Simulation summary

AuCu3-type Pt3Y by SevenNet-0 (machine-learned potential) => longitudinal speed of sound in a polycrystal 3.801 km/s, transverse speed of sound in a polycrystal 1.676 km/s, elastic Debye temperature 216.6 K
Ag3AuSn4 (C2/m, #12) by DFT (PBEsol) => volume 22.5 Å³ per atom
NbSi4TiZr2 (Pmmm, #47) by DFT (PBE) => formation energy -0.49 eV per atom
FePV (F-43m, #216) by AM05 => volume 12.2 Å³ per atom
titanium(IV) oxide (Pnma, #62) by HSE03 => theoretical smallest direct gap 4.707 eV [experiment: TiO2 (anatase, I41/amd): smallest direct gap 3.5 eV]
ordered Na0.5Li0.5S (P63/mmc, #194), -1.6% [1-100] uniaxial strain by DFT (PBEsol) => hole mass (harmonic mean over directions) 0.664 m_e, energy relative to the unstrained cell 0.734 meV/atom, uniaxial stress, positive in tension -0.713 GPa
CrNbS4 (Cmmm, #65), +2% [001] uniaxial strain by DFT (PBEsol) => net magnetic moment 0.43 μB per atom
GaO3Sc (Pnma, #62), +1.5% [001] uniaxial strain by DFT (PBE) => lattice constant a 5.360 Å, lattice constant b 7.568 Å, lattice constant c 5.131 Å, density 5.191 g/cm³, mean distance to the nearest neighbour 2.011 Å, shortest distance from Ga to its first shell of neighbours 1.974 Å
Cd2MgSeTe2 (P3m1, #156), (0001) in-plane biaxial strain of -1% by SevenNet-l3i5+D3(BJ) (machine-learned potential) => volume 31.6 Å³ per atom
Pb2ZrHfO6 (Fm-3m), on the lattice of Pb2ZrTiO6 by hybrid DFT (HSE06) => theoretical smallest direct gap 3.480 eV
BaMgC2O6 (R-3m), +2.25% biaxial strain in the (10-10) plane by DFT (PBE) (remark: doubtful) => hole mass (harmonic mean over directions) 1.901 m_e
ordered Hg0.375Zn0.625S (Pm, #6), ε = +3% along [010], all other strain components zero by DFT (PBE) => hole mass (harmonic mean over directions) 0.337 m_e
TiYZr2 (P3m1, #156), (0001) in-plane biaxial strain of -1% by PET-OMAD-S (machine-learned potential) => energy relative to the unstrained cell 2.036 meV/atom, mean in-plane stress, positive in tension -1.468 GPa
TiNi2Al (Fm-3m) by DFT (PBEsol) => formation energy -0.64 eV per atom
ordered ZrAsCl0.5Br0.5, atomically thin sheet by DFT (r2SCAN) => theoretical smallest direct gap 1.475 eV
rubidium hydride (Fm-3m, #225), cell parameters taken from CsH by rSCAN => theoretical band gap 3.25 eV [experiment: unstrained RbH (Fm-3m): optical gap 4.91 eV (at an unstated temperature, by optical transmission)]